Simulation summary

r2SCAN+D3(BJ) run on cubic perovskite CsCaBr₃, [001] axis strained uniaxially by -0.5% finished: calculated minimum direct band gap = 5.526 eV
PBE0 run on ordered Mg₀.₂₅Cd₀.₂₅Hg₀.₅S (space group I-42m) finished: calculated minimum direct band gap = 2.343 eV
DFT (LDA) run on InGaBAlP₄ (space group Pm), [001] axis strained uniaxially by -1.2% finished: calculated minimum direct band gap = 0.540 eV
evGW0@PBEsol run on LaScO₃ (space group R3c), using the YScO₃ cell parameters finished: calculated minimum direct band gap = 7.213 eV [expt.: unstrained LaScO3 (Pnma): band gap 6.0 eV (onset of optical conductivity)]
hybrid DFT (HSE06) run on Cs₂RbAsF₆ (space group Fm-3m), [110] axis strained uniaxially by +0.8% finished: calculated minimum direct band gap = 5.836 eV, energy difference ΔE with respect to the unstrained lattice = 0.099 meV atom⁻¹, uniaxial normal stress (compression negative) = 0.184 GPa
hybrid DFT (HSE06) run on ordered Lu₂Si₀.₅Ge₁.₅O₇ (space group R-3m) finished: calculated minimum direct band gap = 5.775 eV
r2SCAN+D3(BJ) run on Sb₂S₂Te (space group R-3m), +1.5% equibiaxial strain in (0001), other strain components zero finished: calculated minimum direct band gap = 0.964 eV
hybrid DFT (HSE06) run on BaAg₂SiS₂Te₂ (space group C2), +2.4% equibiaxial strain in (001), other strain components zero finished: calculated minimum direct band gap = 1.874 eV, energy difference ΔE with respect to the unstrained lattice = 6.094 meV atom⁻¹, average in-plane stress (tensile positive) = 1.395 GPa
DSH run on ordered Al₀.₅Ga₀.₅Sb₀.₂₅As₀.₇₅ (space group Pmm2) finished: calculated minimum direct band gap = 1.474 eV
DFT-PBEsol run on 4H-ZnS (space group P6₃mc), under uniaxial strain of +1% in the [0001] direction, other dimensions fixed finished: calculated minimum direct band gap = 2.059 eV [expt.: unstrained ZnS (4H, P63mc): band gap 3.85 eV]
DFT (LDA) run on AuInSe₂ (space group C2) finished: calculated minimum direct band gap = 0.907 eV
WC run on Li₂O (space group P4₂/mnm), initial symmetry Pnnm finished: calculated minimum direct band gap = 3.511 eV
DD-RSH-CAM run on LT-ZrMo₂O₈, under uniaxial strain of +2% in the [001] direction, other dimensions fixed finished: calculated minimum direct band gap = 6.625 eV
HISS run on Ca₃Ag₂Zn₂P₄ (space group P-3m1) (remark: doubtful) finished: calculated minimum direct band gap = 0.367 eV
optPBE-vdW run on MgZn₂PBr₃ (space group Pm), using the CdZn₂PBr₃ cell parameters finished: calculated minimum direct band gap = 1.784 eV
DFT (LDA) run on CaMg2H6 (space group P4/mmm), +2.4% biaxial strain in the (110) plane, other dimensions held finished: calculated minimum direct band gap = 1.984 eV